{"compound": "WTi3C4 (tungsten titanium carbide)", "space_group": "#166", "method": "PBE", "D(E) averaged from about 0.2 eV below to about 0.2 eV above E_F [states/eV per atom]": 0.265}
{"compound": "LaYAl2O6 (lanthanum yttrium aluminum oxide)", "space_group": "#155", "system": "biaxial ε_∥ = +1.5%, (10-10) plane", "method": "MACE-MPA-0 (machine-learned potential)", "mean atomic volume [Å^3/atom]": 11.0}
{"compound": "Cu3AsS3", "space_group": "#161", "method": "PBE0", "calculated band gap [eV]": 2.57, "experiment": "Cu3AsS3 (I-43m): band gap = 1.0 eV (approximate)"}
{"compound": "CrTiCN", "space_group": "#6", "method": "PBEsol", "mean atomic volume [Å^3/atom]": 9.0}
{"compound": "ScAlO3 (scandium aluminum oxide)", "space_group": "#140", "system": "under 8 GPa pressure", "method": "PET-OMAD-S (machine-learned potential)", "mean atomic volume [Å^3/atom]": 9.0, "experiment": "ScAlO3 (Pnma) at ambient pressure: volume = 9.30 Å³/atom (293 K, diffraction)"}
{"compound": "Li4SnSiP4", "space_group": "#38", "method": "PBE", "mean atomic volume [Å^3/atom]": 18.5}
{"compound": "Ba2ZrTiO6 (barium zirconium titanium oxide)", "space_group": "#38", "system": "ε_biax = +3% in the (001) plane, all other strains zero", "method": "rev-vdW-DF2", "electron effective mass m* [mₑ]": 1.16}
{"compound": "Bi2InSbTe6", "system": "isolated sheet, biaxial strain ε_∥ = +1.5%", "method": "PW91", "remark": "doubtful", "ionisation energy [eV]": 5.39}
{"compound": "Zn4SeTe3", "space_group": "P3m1", "method": "PBE", "Debye temperature from elastic constants [K]": 224.7}
{"compound": "MnPtNi2 intermetallic", "space_group": "#25", "system": "biaxial ε_∥ = -2%, (001) plane", "method": "SevenNet-0 (machine-learned potential)", "mean atomic volume [Å^3/atom]": 12.3}
{"compound": "TiSnS3Se", "space_group": "#156", "system": "biaxial ε_∥ = +2.4%, (0001) plane", "method": "MACE-MPA-0+D3(BJ) (machine-learned potential)", "total energy per atom referenced to zero strain [meV atom⁻¹]": 11.32, "average in-plane stress (tensile positive) [GPa]": 3.376}
{"compound": "ordered Cd0.5Hg0.5Se", "space_group": "#115", "system": "biaxial ε_∥ = -1.5%, (001) plane", "method": "PBE", "a [Å]": 4.349, "lattice parameter c [Å]": 6.354, "density ρ [g/cm³]": 6.507, "average distance from each atom to its closest neighbor [Å]": 2.687, "d_min(Se–first shell) [Å]": 2.681, "longest Se–X distance (X = first-shell neighbor) [Å]": 2.705}
{"compound": "Nb2MoRu9 intermetallic", "space_group": "#123", "system": "ε_biax = -4.5% in the (110) plane, all other strains zero", "method": "PET-OMat-S (machine-learned potential)", "total energy per atom referenced to zero strain [meV atom⁻¹]": 133.8, "average in-plane stress (tensile positive) [GPa]": -36.86}
{"compound": "RuNi intermetallic", "space_group": "#123", "system": "ε_[100] = -1.5%, uniaxial", "method": "PET-OMat-S (machine-learned potential)", "lowest ω_opt(Γ) (< 0 if imaginary) [1/cm]": 180.2}
{"compound": "Li2MnCrF7 (lithium manganese chromium fluoride)", "space_group": "#74", "method": "r2SCAN", "net spin moment [μB per atom]": 0.73}
{"compound": "HT-clinoenstatite MgSiO3", "system": "biaxial ε_∥ = +3%, (001) plane", "method": "r2SCAN", "average in-plane stress (tensile positive) [GPa]": 5.563}
{"compound": "ordered In0.5Ga0.5O", "space_group": "#160", "method": "PW91", "D(E) averaged from about 0.2 eV below to about 0.2 eV above E_F [states/eV per atom]": 0.129}
{"compound": "InNbO4 (indium niobium oxide)", "space_group": "#115", "method": "GW (G0W0@PBE)", "calculated lowest direct band-gap energy E_dir [eV]": 3.393}
{"compound": "PbTiO3 (lead titanium oxide)", "space_group": "#221", "system": "in the unit cell of PbZrO3", "method": "LDA (VWN)", "calculated lowest direct band-gap energy E_dir [eV]": 1.684}
{"compound": "In2Ga3Sb5", "space_group": "Imm2", "system": "-2.4% uniaxial strain along [100]", "method": "PBEsol", "total energy per atom referenced to zero strain [meV atom⁻¹]": 4.104, "stress along the uniaxial loading direction (positive for tension) [GPa]": -1.761}
{"compound": "TaTe4", "space_group": "P4/mcc", "system": "-3.6% biaxial strain in the (001) plane", "method": "PET-MAD-S 1.6 (machine-learned potential)", "mean atomic volume [Å^3/atom]": 28.2, "experiment": "unstrained TaTe4 (P4cc): volume = 28.89 Å³/atom (diffraction)"}
{"compound": "Ta5NbC2N4", "space_group": "Cm", "method": "PBEsol", "D(E) averaged from about 0.4 eV below to about 0.4 eV above E_F [states/eV per atom]": 0.231}
{"compound": "ordered ZnS0.5Te0.5", "space_group": "#160", "method": "PBE+D3", "electron effective mass m* [mₑ]": 0.12}
{"compound": "ZrNBr", "system": "isolated sheet, biaxial strain ε_∥ = +1%", "method": "LDA", "ionisation energy [eV]": 6.66}